Simulation summary

| Compound | Symmetry | Functional | Remark | Volume [Å3/atom] | lab value |
|---|---|---|---|---|---|
| IrSbTe | P213, No. 198 | MACE-MPA-0+D3(BJ) (machine-learned potential) | - | 21.9 | - |
| LaY3Hf2Zr2O14 | C2/m, No. 12 | DFT (r2SCAN) | - | 13.3 | - |
| Sn2O3 | R-3 | r²SCAN+rVV10 | - | 16.8 | - |
| Mg3VRh4 | P4/mmm, No. 123 | DFT (PBEsol) | - | 14.3 | - |
| Sc2MnRh3 | Cmmm, No. 65 | r²SCAN+rVV10 | - | 15.5 | - |
| ScZrZn2 | Fm-3m, No. 225 | DFT-LDA | - | 17.3 | - |
| SnSTe | P21/c, No. 14 | rev-vdW-DF2 | - | 32.3 | - |
| SrCo2O3 | Cmmm, No. 65 | rigid-ion Morse (force field) | doubtful: it relaxed to a cell whose proportions differ from the given one's by over 8% | 13.9 | - |
| Pd3Pt3AlIn | C2/m | SCAN+rVV10 | - | 14.9 | - |
| W3Ta2NbPt6 | C2/m, No. 12 | DFT (r2SCAN) | - | 15.7 | - |
| KReF6 | Fm-3m, No. 225 | SevenNet-0 (machine-learned potential) | - | 23.6 | - |
| TaNbPt4Al10 | Cmmm, No. 65 | PET-OMat-S (machine-learned potential) | - | 15.5 | - |
| AuSnSb2 | I-42d | DFT (r2SCAN) | - | 32.4 | - |
| Ba2ZnIn | Fm-3m, No. 225 | PET-MAD-S 1.6 (machine-learned potential) | - | 36.7 | - |
| In3Al2Ga2P2As5 | Cm, No. 8 | r²SCAN+D3(BJ)-ATM | - | 24.1 | - |
| BaZnO2 | Pna21 | SevenNet-l3i5 (machine-learned potential) | - | 17.9 | BaZnO2 (P3121): volume = 16.84 Å³/atom (diffraction) |
| Sc2VC2 | C2/c, No. 15 | WC | - | 13.3 | - |
| Ta2Ir3Al3 | P-4m2 | PET-OMat-S (machine-learned potential) | - | 15.4 | - |
| Fe2Pd6Ag | C2/m | DFT (PBEsol) | - | 14.2 | - |
| Ag2CdGeTe4 | I-4, No. 82 | DFT (r2SCAN) | - | 32.3 | - |
| BaAu2InBi | I-4m2, No. 119 | DFT (r2SCAN) | - | 27.7 | - |
| La3Co2Ge4 | C2/m, No. 12 | DFT (PBEsol) | - | 20.4 | - |
| ZrRuSi | P21/m, No. 11 | DFT (PBEsol) | doubtful: it relaxed to a cell whose proportions differ from the given one's by over 8% | 15.9 | ZrRuSi (P-62m): volume = 15.78 Å³/atom (diffraction) |
| Ti2Ta2C3 | P-1, No. 2 | hybrid DFT (HSE06) | - | 11.9 | - |
| HfZr2TiN4 | P-6m2, No. 187 | DFT (r2SCAN) | - | 11.3 | - |
| ZnIn4Sb4Se | Cm, No. 8 | PET-OMat-S+D3(BJ) (machine-learned potential) | doubtful | 32.8 | - |
| FePtAu4 | C2/m, No. 12 | EAM (force field) | - | 15.6 | - |
| NaCuTiF6 | P312, No. 149 | DFT (PBEsol) | - | 12.1 | - |
| CaPS3 | C2/m, No. 12 | r²SCAN+D3(BJ) | - | 24.0 | - |
| Ta5W4Zn | P4/mmm, No. 123 | SevenNet-l3i5 (machine-learned potential) | - | 16.9 | - |
| HRhS2 | Pmn21, No. 31 | DFT-LDA | - | 14.9 | - |
| SnPbCd2Br4I4 | P-1, No. 2 | rVV10 | doubtful: it relaxed to a cell whose proportions differ from the given one's by over 8% | 35.9 | - |